Au$_{2}$ZnCl$_{4}$ (I-4, No. 82)
functional: DFT (r2SCAN)
energy of formation: -0.55 eV/atom

ScInAl$_{2}$N$_{4}$ (P2/m, No. 10)
functional: MS2
theoretical band gap: 2.19 eV

PbSbO2F (P21/m)
functional: hybrid DFT (HSE06)
remark: without LO-TO splitting
top optical phonon: 638 cm-1

CaNbO$_{3}$ (I4/mcm, No. 140)
functional: OFR2
density of states within about 0.4 eV of the Fermi level: 0.313 states/eV per atom

B$_{2}$NP (Pmc2$_{1}$, No. 26)
functional: PET-OMAD-S (machine-learned potential)
bulk modulus: 221 GPa

RbLi2BiBr3Cl3 (P1), +1% biaxial strain in the (100) plane, other dimensions held
functional: evGW0@r²SCAN
theoretical band gap: 5.99 eV

NbAgCu$_{4}$ (F-43m, No. 216)
functional: DFT-PBEsol
energy of formation: 0.08 eV/atom

MgZnO$_{2}$ (Cmmm, No. 65), ε$_{biax}$ = +1% in the (001) plane, all other strains zero
functional: revPBE0
theoretical smallest direct gap: 4.507 eV
experiment: MgZnO2 (alloy, P63mc): band gap 4.5 eV (film)

CaCdSe2 (R-3m), on the lattice of CaMgSe2
functional: MGGAC
theoretical band gap: 3.10 eV

Pd3Ni3Ge2Si (P-62m)
functional: DFT-PBEsol
volume: 12.9 Å³/atom

GaClBr$_{2}$ (P1, No. 1)
functional: r²SCAN+D3(BJ)
energy of formation: -1.17 eV/atom

Cu$_{4}$TiTe$_{4}$ (I-42m, No. 121), uniaxial strain ε = -0.75% along [110]
functional: DFT-PBEsol
volume: 22.8 Å³/atom

WMo$_{2}$C$_{3}$ (Cm, No. 8)
functional: PET-MAD-S 1.6 (machine-learned potential)
volume: 10.4 Å³/atom

Al3BNP3 (Cm)
functional: hybrid DFT (HSE06)
lattice constant a: 11.67 Å
lattice constant b: 3.495 Å
lattice constant c: 6.164 Å
density: 2.657 g/cm³
mean distance to the nearest neighbour: 1.980 Å
β of the conventional cell: 98.94 °

Rh5Cu (P4/mmm)
functional: MS-PBEl
volume: 13.3 Å³/atom

chalcopyrite CuAlTe$_{2}$, under biaxial strain of +3% in the (100) plane
functional: DFT (r2SCAN)
remark: without LO-TO splitting
top optical phonon: 313 cm-1